* WPdSi in Pnma: MACE-MPA-0 (machine-learned potential) cell volume per atom 13.9 Å^3/atom
* zinc telluride (ZnTe) in P6_3mc: PBE+D3 cell volume per atom 28.9 Å^3/atom [experimental value: ZnTe (F-43m): volume 28.22 Å³/atom (diffraction)]